DFT results

Within rMS-RPBEl, a Hᵢ⁰ center in ZrTa₂C₃ (C2/c) (36-atom supercell, referenced to the pure elements) (remark: doubtful: it includes the strain energy of another functional's geometry) is found to have a formation energy of 1.83 eV. Ir₄P₅N₃ (P1) was studied in DFT-LDA, where its volume equals 12.5 Å³/atom. Within DFT (PBEsol), NiTi₂O₅ (Cmcm) is found to have a mean electron effective mass of 2.03 m_e. The (010) surface of Cu3Nb2O8 (P-1) (14.4 Å film) was studied in r2SCAN meta-GGA (remark: not the ground state), where its electron affinity equals 3.33 eV. Within DFT (PBEsol), RuNi₂Cu (P6̄m2) is found to have a lowest optical phonon at the zone centre (negative if imaginary) of 99.50 cm⁻¹. Experimentally, Rb2NaCrF6 (Fm-3m) has a volume of 14.91 Å³/atom (diffraction). Rb2NaCrF6 (Fm-3m) was studied in DFT (PBEsol), where its volume equals 14.8 Å³/atom. MgSc₂Au (P4/mmm) was studied in HSE06 hybrid DFT, where its elastic constant C33 equals 135.8 GPa, its elastic constant C44 equals 75.82 GPa and its Poisson's ratio (Hill average) equals 0.214. a (110)-oriented BeTlCl₃ surface (C2/m) (d_slab = 20.4 Å) was studied in r2SCAN+rVV10, where its surface energy equals 0.23 J/m2. ordered Ga₀.₈Al₀.₂P₀.₆As₀.₄ (R3m) was studied in r2SCAN meta-GGA (remark: doubtful), where its mean electron effective mass equals 0.20 m_e. A La_Mo center in molybdenum monophosphide (P3m1) (substituted fraction x = 1/18) was studied in HISS, where its density of states within about 0.4 eV of the Fermi level equals 0.297 states/eV per atom. An O_N center in Ti₃ZnN (P6₃/mmc) (substituted fraction x = 1/6) was studied in DFT (PBEsol), where its substitution energy equals -1.53 eV. A Sr_Ba center in BaTa₄O₆ (P4/mmm) (substituted fraction x = 1/4) was studied in MACE-MPA-0 (machine-learned potential), where its substitution energy equals -0.10 eV. A film with its surfaces parallel to the (0001) planes of elemental iron (thickness of about 8 Å, with substitution of the outermost Fe by Ag) was studied in r2SCAN meta-GGA, where its net magnetic moment equals 1.32 μB/atom. HfTi₂Si₂ (P4/mbm) was studied in MACE-MPA-0 (machine-learned potential), where its formation energy equals -0.76 eV/atom. ordered YSi₁.₅Ge₁.₅ (C2/m) was studied in WC, where its density of states within about 0.4 eV of the Fermi level equals 0.352 states/eV per atom. Within DFT-LDA, a V_Sb⁰ center in CuSnSb₂ (I4̄2d) (32-atom supercell, referenced to the pure elements) (remark: doubtful: it includes the strain energy of another functional's geometry) is found to have a formation energy of 2.47 eV.